{"compound": "antifluorite lithium selenide", "space_group": "Fm-3m", "method": "r2SCAN", "electronic part of the relative permittivity (ε_el)": 4.01, "lattice contribution to the permittivity ε_latt": 3.57, "index of refraction (n)": 2.00, "optical birefringence": 0.000, "normal-incidence reflectance below the band gap": 0.111, "optical polarizability [Å³ per formula unit]": 6.40}
{"compound": "magnesium hexafluorosilicate", "space_group": "R-3", "method": "HSE06", "electronic part of the relative permittivity (ε_el)": 1.86, "index of refraction (n)": 1.37, "optical birefringence": 0.001, "normal-incidence reflectance below the band gap": 0.024, "optical polarizability [Å³ per formula unit]": 4.80}
{"compound": "SrMg2Sb2", "space_group": "P-3m1", "method": "r²SCAN and r²SCAN+rVV10", "electronic part of the relative permittivity (ε_el)": 8.48, "lattice contribution to the permittivity ε_latt": 5.12, "index of refraction (n)": 2.91, "optical birefringence": 0.011, "normal-incidence reflectance below the band gap": 0.239, "optical polarizability [Å³ per formula unit]": 25.6}
{"compound": "lead sulfite", "space_group": "P21/m", "method": "r2SCAN", "electronic part of the relative permittivity (ε_el)": 4.16, "lattice contribution to the permittivity ε_latt": 30.8, "index of refraction (n)": 2.04, "optical birefringence": 0.045, "normal-incidence reflectance below the band gap": 0.117, "optical polarizability [Å³ per formula unit]": 9.03, "lab value": "refractive index 2.052 (at 589 nm, immersion liquids)"}
{"compound": "M-dysprosium niobate", "method": "HSE06", "electronic part of the relative permittivity (ε_el)": 4.27, "index of refraction (n)": 2.07, "optical birefringence": 0.103, "normal-incidence reflectance below the band gap": 0.121, "optical polarizability [Å³ per formula unit]": 9.16}
{"compound": "Bi2Mg4O9", "space_group": "P-3c1", "method": "HSE06", "electronic part of the relative permittivity (ε_el)": 4.03, "index of refraction (n)": 2.01, "optical birefringence": 0.034, "normal-incidence reflectance below the band gap": 0.112, "optical polarizability [Å³ per formula unit]": 20.7}
{"compound": "Ba3FeO4", "space_group": "R-3c", "method": "HSE06", "electronic part of the relative permittivity (ε_el)": 3.93, "index of refraction (n)": 1.98, "optical birefringence": 0.035, "normal-incidence reflectance below the band gap": 0.109, "optical polarizability [Å³ per formula unit]": 17.8}
{"compound": "Mg2Ga2Se3S2", "space_group": "P-3m1", "method": "HSE06", "electronic part of the relative permittivity (ε_el)": 5.72, "index of refraction (n)": 2.39, "optical birefringence": 0.094, "normal-incidence reflectance below the band gap": 0.168, "optical polarizability [Å³ per formula unit]": 28.9}
{"compound": "calcium chromite", "space_group": "Pmmn", "method": "r²SCAN+U and HSE06", "electronic part of the relative permittivity (ε_el)": 3.96, "lattice contribution to the permittivity ε_latt": 5.56, "index of refraction (n)": 1.99, "optical birefringence": 0.232, "normal-incidence reflectance below the band gap": 0.110, "optical polarizability [Å³ per formula unit]": 9.72}
{"compound": "AgIn5S8", "space_group": "F-43m", "method": "r2SCAN", "electronic part of the relative permittivity (ε_el)": 7.06, "lattice contribution to the permittivity ε_latt": 6.09, "index of refraction (n)": 2.66, "optical birefringence": 0.000, "normal-incidence reflectance below the band gap": 0.205, "optical polarizability [Å³ per formula unit]": 51.4}
{"compound": "Ba3SrMg2Te2O12", "space_group": "R3m", "method": "HSE06", "electronic part of the relative permittivity (ε_el)": 3.57, "index of refraction (n)": 1.89, "optical birefringence": 0.003, "normal-incidence reflectance below the band gap": 0.095, "optical polarizability [Å³ per formula unit]": 29.1}
{"compound": "manganese silicon telluride", "space_group": "P-31c", "method": "r²SCAN+rVV10 and HSE06", "electronic part of the relative permittivity (ε_el)": 9.53, "lattice contribution to the permittivity ε_latt": 5.65, "index of refraction (n)": 3.09, "optical birefringence": 0.323, "normal-incidence reflectance below the band gap": 0.261, "optical polarizability [Å³ per formula unit]": 53.1}
{"compound": "Hf2Sb2S7", "space_group": "Imm2", "method": "HSE06", "electronic part of the relative permittivity (ε_el)": 7.77, "index of refraction (n)": 2.79, "optical birefringence": 0.832, "normal-incidence reflectance below the band gap": 0.223, "optical polarizability [Å³ per formula unit]": 46.3}
{"compound": "Ca4ZnO5", "space_group": "I4", "method": "HSE06", "electronic part of the relative permittivity (ε_el)": 3.56, "index of refraction (n)": 1.89, "optical birefringence": 0.012, "normal-incidence reflectance below the band gap": 0.094, "optical polarizability [Å³ per formula unit]": 14.3}
{"compound": "yttrium oxycyanamide", "space_group": "P63/mmc", "method": "HSE06", "electronic part of the relative permittivity (ε_el)": 3.64, "index of refraction (n)": 1.91, "optical birefringence": 0.284, "normal-incidence reflectance below the band gap": 0.097, "optical polarizability [Å³ per formula unit]": 10.9}
{"compound": "wurtzite-derived beryllium silicon nitride", "method": "HSE06", "electronic part of the relative permittivity (ε_el)": 4.23, "index of refraction (n)": 2.06, "optical birefringence": 0.040, "normal-incidence reflectance below the band gap": 0.120, "optical polarizability [Å³ per formula unit]": 4.13}
{"compound": "Sc2AlF9", "space_group": "P-3m1", "method": "HSE06", "electronic part of the relative permittivity (ε_el)": 1.96, "index of refraction (n)": 1.40, "optical birefringence": 0.001, "normal-incidence reflectance below the band gap": 0.028, "optical polarizability [Å³ per formula unit]": 10.2}
{"compound": "Ba3Y2O5F2", "space_group": "I4/mmm", "method": "r2SCAN", "remark": "has imaginary modes", "electronic part of the relative permittivity (ε_el)": 3.41, "index of refraction (n)": 1.85, "optical birefringence": 0.073, "normal-incidence reflectance below the band gap": 0.089, "optical polarizability [Å³ per formula unit]": 23.2, "ω_LO,max [cm⁻¹]": 694}
{"compound": "Er3NiGaS7", "space_group": "P63", "method": "r²SCAN and HSE06", "electronic part of the relative permittivity (ε_el)": 6.59, "lattice contribution to the permittivity ε_latt": 8.36, "index of refraction (n)": 2.57, "optical birefringence": 0.061, "normal-incidence reflectance below the band gap": 0.193, "optical polarizability [Å³ per formula unit]": 37.0}
{"compound": "half-Heusler lithium zinc antimonide", "method": "HSE06", "electronic part of the relative permittivity (ε_el)": 11.7, "index of refraction (n)": 3.42, "optical birefringence": 0.000, "normal-incidence reflectance below the band gap": 0.300, "optical polarizability [Å³ per formula unit]": 11.9}
{"compound": "rubidium uranate", "space_group": "I4/mmm", "method": "HSE06", "electronic part of the relative permittivity (ε_el)": 3.33, "index of refraction (n)": 1.82, "optical birefringence": 0.158, "normal-incidence reflectance below the band gap": 0.085, "optical polarizability [Å³ per formula unit]": 13.8}
{"compound": "SrCo(AsO4)(OH)", "space_group": "P212121", "method": "r²SCAN+U and HSE06", "electronic part of the relative permittivity (ε_el)": 3.17, "lattice contribution to the permittivity ε_latt": 5.15, "index of refraction (n)": 1.78, "optical birefringence": 0.020, "normal-incidence reflectance below the band gap": 0.079, "optical polarizability [Å³ per formula unit]": 10.6}
{"compound": "ZnTi(SO4)3", "space_group": "R3c", "method": "r2SCAN", "electronic part of the relative permittivity (ε_el)": 3.16, "lattice contribution to the permittivity ε_latt": 10.0, "index of refraction (n)": 1.78, "optical birefringence": 0.026, "normal-incidence reflectance below the band gap": 0.078, "optical polarizability [Å³ per formula unit]": 23.0}
{"compound": "MgMn5Se6", "space_group": "C2/m", "method": "HSE06", "electronic part of the relative permittivity (ε_el)": 7.67, "index of refraction (n)": 2.77, "optical birefringence": 0.016, "normal-incidence reflectance below the band gap": 0.220, "optical polarizability [Å³ per formula unit]": 39.6}
{"compound": "Sr3Co2TaO9", "space_group": "C2", "method": "HSE06", "electronic part of the relative permittivity (ε_el)": 7.91, "index of refraction (n)": 2.81, "optical birefringence": 1.081, "normal-incidence reflectance below the band gap": 0.226, "optical polarizability [Å³ per formula unit]": 30.2}
{"compound": "Bi3NbO7", "space_group": "P-1", "method": "r2SCAN", "remark": "has imaginary modes", "electronic part of the relative permittivity (ε_el)": 6.11, "index of refraction (n)": 2.47, "optical birefringence": 0.057, "normal-incidence reflectance below the band gap": 0.180, "optical polarizability [Å³ per formula unit]": 24.7, "ω_LO,max [cm⁻¹]": 708}
{"compound": "AgScGeS3", "space_group": "Cmcm", "method": "r2SCAN", "remark": "has imaginary modes", "electronic part of the relative permittivity (ε_el)": 9.94, "index of refraction (n)": 3.15, "optical birefringence": 0.215, "normal-incidence reflectance below the band gap": 0.269, "optical polarizability [Å³ per formula unit]": 22.6, "ω_LO,max [cm⁻¹]": 370}
{"compound": "K2NiF4-type dicalcium silicate", "method": "r2SCAN", "electronic part of the relative permittivity (ε_el)": 3.50, "lattice contribution to the permittivity ε_latt": 11.3, "index of refraction (n)": 1.87, "optical birefringence": 0.006, "normal-incidence reflectance below the band gap": 0.092, "optical polarizability [Å³ per formula unit]": 8.02, "lab value": "Ca2SiO4 (β (larnite), P21/c): refractive index 1.715 (at 589 nm); Ca2SiO4 (β, P21/c): size of the birefringence 0.016"}
{"compound": "Sc6MoO12", "space_group": "R-3", "method": "r2SCAN", "electronic part of the relative permittivity (ε_el)": 5.13, "lattice contribution to the permittivity ε_latt": 35.2, "index of refraction (n)": 2.26, "optical birefringence": 0.051, "normal-incidence reflectance below the band gap": 0.150, "optical polarizability [Å³ per formula unit]": 29.7}
{"compound": "BaCaGeSe4", "space_group": "P21/m", "method": "HSE06", "electronic part of the relative permittivity (ε_el)": 5.44, "index of refraction (n)": 2.33, "optical birefringence": 0.051, "normal-incidence reflectance below the band gap": 0.160, "optical polarizability [Å³ per formula unit]": 28.3}
{"compound": "calcium carbide-III", "method": "HSE06", "electronic part of the relative permittivity (ε_el)": 3.52, "index of refraction (n)": 1.88, "optical birefringence": 0.128, "normal-incidence reflectance below the band gap": 0.093, "optical polarizability [Å³ per formula unit]": 5.28, "lab value": "CaC2 (orthorhombic): size of the birefringence 0.05; CaC2 (phase not stated): refractive index 1.75 (at 589 nm, tetragonal form)"}
{"compound": "thallium hexafluoroarsenate", "space_group": "R-3", "method": "HSE06", "electronic part of the relative permittivity (ε_el)": 2.31, "index of refraction (n)": 1.52, "optical birefringence": 0.019, "normal-incidence reflectance below the band gap": 0.042, "optical polarizability [Å³ per formula unit]": 8.78}